Simulation summary

crystal & symmetry & theory & cell volume per atom [Å3/atom] & lab value \\
\hline
NaNbS2 & P63/mmc & DFT-r2SCAN & 17.9 & volume 17.81 Å³/atom (diffraction) \\